{"compound": "chalcopyrite CuGaS2", "space_group": "I-42d", "experimental value": "volume 18.72 Å³/atom (diffraction)", "method": "HSE06+D3", "volume [Å³ per atom]": 18.2}
{"compound": "reedmergnerite (NaSi3BO8)", "experimental value": "volume 11.30 Å³/atom (diffraction)", "method": "PBE+D3", "volume [Å³ per atom]": 11.4}
{"compound": "rhombohedral dithallium oxide", "space_group": "R-3m", "experimental value": "volume 22.51 Å³/atom (diffraction)", "method": "LAK", "volume [Å³ per atom]": 26.5}
{"compound": "nickel", "experimental value": "volume 10.94 Å³/atom (293 K, diffraction)", "method": "revPBE+D3", "volume [Å³ per atom]": 10.4}
{"compound": "tetragonal K2Ce(PO4)2", "space_group": "I4_1/amd", "experimental value": "volume 15.86 Å³/atom (diffraction)", "method": "B3LYP", "volume [Å³ per atom]": 16.3}
{"compound": "rock-salt lanthanum monotelluride", "experimental value": "volume 32.91 Å³/atom (diffraction)", "method": "r2SCAN", "volume [Å³ per atom]": 34.2}
{"compound": "orthorhombic Ba3Er2P4S16", "space_group": "Pbcn", "experimental value": "volume 24.56 Å³/atom (293 K, diffraction)", "method": "optB88-vdW", "volume [Å³ per atom]": 24.7}
{"compound": "orthorhombic KY(TeO3)2", "space_group": "Pnma", "experimental value": "volume 17.39 Å³/atom (298 K, diffraction)", "method": "revTPSS", "volume [Å³ per atom]": 17.8}
{"compound": "cubic DyGG", "space_group": "Ia-3d", "experimental value": "volume 11.65 Å³/atom (300 K, diffraction)", "method": "RPBE", "volume [Å³ per atom]": 12.3}
{"compound": "monoclinic Pb4(BO3)2(SO4)", "space_group": "P2_1/c", "experimental value": "volume 14.55 Å³/atom (294 K, diffraction)", "method": "HSE06+D3", "volume [Å³ per atom]": 14.4}
{"compound": "olivine-type Tm2ZnS4", "experimental value": "volume 23.21 Å³/atom (diffraction)", "method": "revTPSS", "volume [Å³ per atom]": 23.1}
{"compound": "rock-salt caesium fluoride", "space_group": "Fm-3m", "experimental value": "volume 27.11 Å³/atom (diffraction)", "method": "r2SCAN", "volume [Å³ per atom]": 27.2}